formula; space group; theory; calculated band gap [eV]; observed
alpha-GeSe; Pnma; PBE0@PBE; 1.79; band gap 1.0 eV (single crystal, optical absorption)